We ran Boltzmann transport at a constant relaxation time (r2SCAN's bands fitted to HSE06's, with spin-orbit coupling) on cubic MgO₂ (temperature: 600, bands: hse06, doping: 21) and found that its Seebeck coefficient with 10²¹ holes per cm³ at 600 K from the bands alone is 247 μV/K, its conductivity mass with 10²¹ holes per cm³ at 600 K is 3.82 mₑ, its complexity factor with 10²¹ holes per cm³ at 600 K is 2.6, its peak power factor with holes at 600 K for 10 fs is 45.0 μW/(cm K²), its peak power factor with holes at 600 K for 10 fs along the best axis is 45.0 μW/(cm K²) and its ratio of the best axis's peak power factor with holes at 600 K to the worst axis's at that doping is 1.0.

We ran r2SCAN on the (01-11) surface of CaBeO2 in P3121 and found that its surface energy is 1.4 J/m2.

We ran r2SCAN+rVV10 on AlTe in P3̄m1 and found that its computed band gap is 1.1 eV.

We ran vdW-DF-cx on ScTaNb₄S₁₈ in Pm and found that its formation energy is -1.0 eV/atom.

When monoclinic ErNiO₃ is calculated with r2SCAN+U, the formation energy is -2.6 eV/atom.

We ran r2SCAN on an Ag₂AuGe₂Si₃P₆(110) slab in I4̄2m and found that its work function is 5.2 eV.

We ran Boltzmann equation in r2SCAN+rVV10 on TlHg₃Cd₃SnAs₃Se₁₂ in R3 (temperature: 200) and found that its mean lattice thermal conductivity at 200 K by the Boltzmann equation in r2SCAN is 0.29 W/(m K), its lattice thermal conductivity in its worst direction at 200 K by the Boltzmann equation in r2SCAN is 0.24 W/(m K), its ratio of the best direction's lattice thermal conductivity to the worst's at 200 K by the Boltzmann equation in r2SCAN is 1.66, its mean width of the phonons, as a share of their frequency, at 200 K by the Boltzmann equation in r2SCAN is 3.19 % and its share of the lattice thermal conductivity that is tunnelling between modes at 200 K by the Boltzmann equation in r2SCAN is 36.50 %.

We ran HSE06 on Mn6WO12 in R-3 and found that its computed band gap is 2.3 eV.

We ran r2SCAN+rVV10 on Rb₄Cd₇In₃Sb₁₃ in R3m and found that its volume is 33 Å³/atom.

We ran r2SCAN on CaMnB4 in P4/mmm and found that its density is 3.56 g/cm³, its energy above competing phases is 120 meV/atom, its cohesive energy is 5.34 eV/atom and its states at Fermi level is 0.13 per eV per atom.

We ran r2SCAN on MnGeO4 in P21/c and found that its bulk modulus is 251 GPa.

When PdSnSe₄ in P2/c is calculated with HSE06+D3, the magnetic moment is 0.0 μB/atom.

When Ta₉Ir₈AuGa₂Ge₇ in P3m1 is calculated with r2SCAN, the density is 13.72 g/cm³, the energy above competing phases is 16 meV/atom and the cohesive energy is 6.73 eV/atom.

When Zn₂GeSiN₄ in I4̄ (carriers: electrons) is calculated with a model fitted to full electron-phonon transport (PBEsol, on bands fitted to HSE06's), the best power factor with electrons, as a mean over directions, by a model fitted to full matrix elements is 11 μW/(cm K²).

We ran r2SCAN+rVV10 on GeAs2Te4 in Cm and found that its volume is 28 Å³/atom.

We ran HSE06 on HfTi₂O₆ in P2₁/c (spin polarization neglected) and found that its volume is 10 Å³/atom.

We ran rev-vdW-DF2 on magnesite (MgCO₃) and found that its computed band gap is 5.0 eV.

When TiN in P63/mmc is calculated with r2SCAN, the logarithmic mean energy of the phonons that couple in r2SCAN is 38.1 meV, the London penetration depth without defects in r2SCAN is 66 nm, the coherence length without defects in r2SCAN is 165 nm, the spread of the superconducting gap over the Fermi surface in r2SCAN is 71 % and the product of λ and the phonons' mean square energy in r2SCAN is 974 meV².

We ran r2SCAN+rVV10 on Hg₂CdZnS₄ in P4̄2m and found that its formation energy is -0.5 eV/atom.

Experiment gives GeO2 (P42/mnm) a thermal conductivity of 52.9 W/(m K) (film, 1100 nm, along c, 300 K, time-domain thermoreflectance). We ran Boltzmann equation in PET-MAD, on a structure that the potential relaxed and DFT didn't on GeO₂ in P2/m (temperature: 300) and found that its share of the lattice thermal conductivity that is tunnelling between modes at 300 K by the Boltzmann equation in a learned potential is 2.46 %, its share of the heat-carrying phonons' scattering that is by four-phonon collisions at 300 K by the Boltzmann equation in a learned potential is 2.7 %, its free path beyond which half of the heat is carried at 300 K by the Boltzmann equation in a learned potential is 79.7 nm, its lattice thermal conductivity along a at 300 K by the Boltzmann equation in a learned potential is 17.37 W/(m K), its lattice thermal conductivity along b at 300 K by the Boltzmann equation in a learned potential is 44.32 W/(m K) and its lattice thermal conductivity along c at 300 K by the Boltzmann equation in a learned potential is 21.43 W/(m K).

We ran r2SCAN+rVV10 on Nd2BiN2 in I4/mmm and found that its spin polarisation of the current, negative for the minority spin is -19 %, its root-mean-square Fermi velocity is 5.99 10⁵ m/s, its lowest plasma frequency of any direction is 1.69 eV, its resistivity times mean free path is 18.7 10⁻¹⁶ Ω m², its resistivity times mean free path, along the best axis is 13.7 10⁻¹⁶ Ω m² and its resistivity times mean free path, along the worst axis is 69.0 10⁻¹⁶ Ω m².

We ran r2SCAN on Ni₂GaGe in Fm3̄m and found that its formation energy is -0.2 eV/atom.

When YScTe₂Se₂ in P2₁/c is calculated with r2SCAN, the magnetic moment is 0.0 μB/atom.

When Mg₃VS₄ in R3̄m is calculated with r2SCAN+rVV10, the free path beyond which half of the heat is carried at 300 K by the Boltzmann equation in r2SCAN is 17.1 nm and the share of the heat-carrying phonons' scattering that is by four-phonon collisions at 300 K by the Boltzmann equation in r2SCAN is 16.0 %.